Calculations on AlB2-type TiB2 (external pressure of 2.5 GPa) with GGA-PBE yield an average volume per atom of 8.5 Å^3/atom. As measured, TiB2 (P6/mmm) at ambient pressure has a volume of 8.55 Å³/atom (diffraction).